Computed values

Crystal & Symmetry & Case & Functional & Remark & Result & experiment \\
\hline
ScPt7 & Fm-3m & neutral Sc antisite on the Pt site (next to 12 Pt), Sc-rich environment, 32 atoms per supercell & DFT-r2SCAN & - & defect formation energy -4.80 eV & - \\
C2SiGe5 & Pm & - & DFT-r2SCAN & - & energy of formation 0.36 eV/atom & - \\
YScAl2 & P4/mmm & - & DFT-HSE06 & - & volume 21.2 Å³/atom & - \\
Ti5Se4 & I4/m & Si substituting for Ti (12-fold site), 1 in 15 & r²SCAN+D3(BJ) & - & density of states within about 0.4 eV of the Fermi level 0.645 states/eV per atom & - \\
RhCo2Ni & P4mm & - & SevenNet-l3i5 (machine-learned potential) & without LO-TO splitting & top optical phonon 285 cm-1 & - \\
InAl2P2Sb(100) slab & I-4m2 & d_slab = 4.1 Å & DFT-r2SCAN & - & ionization energy 5.16 eV & - \\
manganese monogermanide & P6/mmm & - & DFT-HSE06 & - & density of states within about 0.2 eV of the Fermi level 0.379 states/eV per atom; spin polarisation near the Fermi level -14.65 %; largest spin moment on one atom 3.173 μB & MnGe (B20, P213): ordered moment = 1.81 μB (for Mn, neutron powder diffraction) \\
Ge3Si & I-42d & - & DFT-HSE06 & - & computed widest gap near the Fermi level 1.189 eV; computed gap between filled and empty levels 1.189 eV & - \\
BaSrMnO4 & I4mm & In substituting for Mn, 1 in 4 & DFT-HSE06 & - & computed widest gap near the Fermi level 2.107 eV; net spin moment of the cell 2 μB; largest spin moment on one atom 2.732 μB & - \\
Cs3RbNa2As2 & P3m1 & - & DFT (LDA) & doubtful: it includes the strain energy of another functional's geometry & energy of formation -0.37 eV/atom & - \\
BaAu3Si & I4mm & - & TM & doubtful: it includes the strain energy of another functional's geometry & energy of formation -0.46 eV/atom & - \\
α′-gallium sesquisulfide & Cc & Na substitutional on Ga (site 1 of 2), 4.17% Na substitution & DFT (LDA) & - & computed widest gap near the Fermi level 0.949 eV; computed gap between filled and empty levels 0.949 eV & undoped Ga2S3 (Cc): band gap = 3.2 eV \\
Sr2ZrTiO6 & I4/m & neutral vacancy on the O sublattice (4-fold site), 30-atom simulation cell & DFT-PBEsol & doubtful: the moment doesn't fit the electron count, so bands are partly filled on this k-mesh & net spin moment of the cell 0.585 μB; largest spin moment on one atom 0.111 μB & - \\
KRhF6(11-20) slab & R-3 & d_slab = 7.5 Å & HSE12s & doubtful: it includes the strain energy of another functional's geometry & surface energy 0.04 J/m2 & - \\
NbVO5 & P-1 & - & DFT (LDA) & doubtful: it includes the strain energy of another functional's geometry & energy of mixing from Nb2O5 and V2O5 in the C2/m structure 17.35 meV/atom & - \\
M'-lutetium tantalate & - & Hf substitutional on Lu, 1 of 4 replaced & r²SCAN+rVV10 & - & net spin moment of the cell 1 μB & - \\
Ag2Cu3Al(001) slab & P2/m & d_slab = 13.1 Å & SCAN+rVV10 & - & density of states within about 0.2 eV of the Fermi level 0.274 states/eV per atom & - \\
strontium disulfide(010) slab & C2/c & d_slab = 9.0 Å & r²SCAN+rVV10 & - & ionization energy 4.66 eV & - \\
CsK2At3(10-10) slab & P-3m1 & d_slab = 9.0 Å & DFT (LDA) & - & ionization energy 4.69 eV & - \\
Ga5AsNSb3 & Cm & - & DFT-r2SCAN & - & mean distance from As to its 4 nearest neighbours 2.501 Å; mean distance from N to its 4 nearest neighbours 2.111 Å & - \\
TiFePt2 & I4/mmm & - & EAM (force field) & - & elastic constant C44 90.77 GPa; Poisson's ratio (Hill average) 0.371; longitudinal speed of sound in a polycrystal 4.618 km/s; transverse speed of sound in a polycrystal 2.092 km/s; elastic Debye temperature 288.9 K & - \\
potassium uranate & I4/mmm & - & DFT-PBEsol & - & volume 17.5 Å³/atom & volume = 17.62 Å³/atom (diffraction) \\
TiNbAl3Pt3 & Pmm2 & - & BEEF-vdW & - & energy of formation -0.63 eV/atom & - \\
La3Al2I2 & P-1 & neutral vacancy on the Al sublattice (9-fold site), supercell size: 28 atoms, reference: pure elements & PET-MAD-S 1.6 (machine-learned potential) & - & defect formation energy 2.31 eV & - \\